omega-phase Ti ([0001] axis strained uniaxially by -1.5%) was studied in optB88-vdW, where its calculated electronic band gap equals 0.00 eV. In experiments on unstrained Ti (P63/mmc), the band gap is 0 eV (a metal, no gap).
Within HSE06, BeZn2S2Te (space group Imm2) is found to have a calculated electronic band gap of 2.30 eV.
Within HSE06, KHI2 (space group I4/mcm) is found to have a calculated electronic band gap of 4.75 eV.
BaSeO₃ (space group P2₁/m, no. 11) was studied in HISS, where its calculated electronic band gap equals 5.92 eV.
Within HSE06, CaMg₂Hg₂ (space group I4/mmm, no. 139) (lattice fixed to that of CaMg₂Au₂) is found to have a calculated electronic band gap of 0.00 eV.
Li₂AuCoO₄ (space group Pm, no. 6) was studied in mBEEF, where its calculated electronic band gap equals 1.44 eV.
Within HSE06, B₄NPAs₂ (space group P4̄m2, no. 115) is found to have a calculated electronic band gap of 1.25 eV.
Within r2SCANh+SOC, BaSnS3 (space group R-3c) is found to have a calculated electronic band gap of 0.83 eV.
RbLuS₂ (space group P6₃/mmc, no. 194) was studied in DD-RSH-CAM+SOC, where its calculated electronic band gap equals 4.04 eV. In the lab, RbLuS2 (R-3m) shows a band gap of 4.0 eV (doped, band edge in photoluminescence excitation).
K₂MoOF₅ (space group I4mm, no. 107) was studied in BEEF-vdW, where its calculated electronic band gap equals 1.31 eV.
Within HSE06+D3(BJ), Zr₂SnPtSe₄Te₄ (space group Cm, no. 8) is found to have a calculated electronic band gap of 0.00 eV.
Within HSE06, InSH (space group P-6m2) is found to have a calculated electronic band gap of 0.00 eV.
Within mBJ, Na₂HgSiSSe₃ (space group Cm, no. 8) is found to have a calculated electronic band gap of 1.73 eV.
GeTe2 (space group Pbcn) was studied in r2SCAN, where its calculated electronic band gap equals 0.00 eV. Experiment gives GeTe2 (cubic) an optical gap of 0.7 eV (film, annealed at 200 °C, crystallised, some Te-Te bonds, Tauc plot).
Within DD-RSH-CAM, K₂NaTaO₈ (space group I4̄2m, no. 121) is found to have a calculated electronic band gap of 8.47 eV.
BeGaAlTe₄ (space group I4̄, no. 82) (ε_biax = -0.8% in the (001) plane) was studied in WC, where its calculated electronic band gap equals 1.04 eV.
Within HSE06, ZnInGaSe₄ (space group I4̄, no. 82) is found to have a calculated electronic band gap of 1.94 eV.
Cs₂SnBr₂Cl₂I₂ (space group Fmmm, no. 69) was studied in revM11, where its calculated electronic band gap equals 6.41 eV.
Within HSE06, Ca₃MgPAsI₂ (space group Pm, no. 6) is found to have a calculated electronic band gap of 2.10 eV.
Within r2SCAN, MoGeO2 (space group R-3m) (-3% uniaxial strain along [11-20], other dimensions held) is found to have a calculated electronic band gap of 0.00 eV.
Within GW (G0W0 from HSE06), HfSeH₂ (space group R3m, no. 160) (ε_biax = -2.25% in the (0001) plane) is found to have a calculated electronic band gap of 1.32 eV.
Within HSE06, Na₂Ni₃ (space group C2/m, no. 12) is found to have a calculated electronic band gap of 0.00 eV.
Within HSE06, CdPbO₃ (space group R3̄, no. 148) is found to have a calculated electronic band gap of 1.26 eV.
Within HSE06, MgGa2PbN4 (space group I-42m) is found to have a calculated electronic band gap of 1.60 eV.